Computed values

According to PBE+D3(BJ), a sheet of MoTe2 in P21/m (2 layers) has a work function of 4.44 eV. Measurements on MoTe2 (1T' (monoclinic), P21/m) find a work function of 4.5 eV (film, UPS).

At the LDA level, a tellurium atom occupying a bromine lattice site in orthorhombic Cs$_3$Rb$_3$Cl$_3$IBr$_2$ in Cmm2 (on 1 of 6 sublattice sites) (remark: doubtful: it includes the strain energy of another functional's geometry) shows a substitution energy of 3.47 eV.

According to SevenNet-l3i5 (machine-learned potential), orthorhombic Ba$_2$Ca$_2$TiRuO$_8$ in Amm2 has a highest zone-centre vibration of the computed cell of 735.5 cm⁻¹.

At the r2SCAN level, the (0001) surface of ScAu3 in P63/mmc (12.0 Å film) (remark: doubtful) shows a density of states within about 0.2 eV of the Fermi level of 0.607 states/eV per atom.

According to PBE, tetragonal NaLaHf$_2$O$_6$ in I$\bar{4}$2m has a volume of 13.5 Å³ per atom.

According to PBE, Ti3MoSi8 in Imm2 has a lattice constant a of 3.526 Å, a lattice constant b of 7.159 Å and a lattice constant c of 13.57 Å.

At the PBEsol level, orthorhombic Ta$_2$NbCN$_2$ in Amm2 shows a density of states within about 0.2 eV of the Fermi level of 0.232 states/eV per atom.

According to PBE, the (10-10) surface of InGaS3 in R32 (3.7 Å film) has a mean distance to the nearest neighbour of 2.394 Å, a distance between the film's outermost nuclei of 2.821 Å and a shortest distance between two atoms of 2.314 Å.

According to PBEsol, rhombohedral ZrSiC$_2$ in R3m (remark: doubtful: the cell is unstable against strain in DFT) has an elastic constant C11 of 284.0 GPa, an elastic constant C12 of 94.67 GPa, an elastic constant C13 of 96.92 GPa, an elastic constant C33 of 359.2 GPa and an elastic constant C44 of -17.09 GPa.

According to PBE, marcasite-type CuSe$_2$ (010) (15.3-Å-thick slab) has a work function of 4.99 eV.

At the PBE+rVV10L level, a thin film exposing the (110) face of NaCl (~8 Å thick, outermost Na replaced by Li) shows a calculated band gap of 4.46 eV.

According to PET-OMat-S (machine-learned potential), trigonal K$_3$AgSe$_2$O$_8$ in P$\bar{3}$m1 has a highest zone-centre vibration of the computed cell of 866.0 cm⁻¹.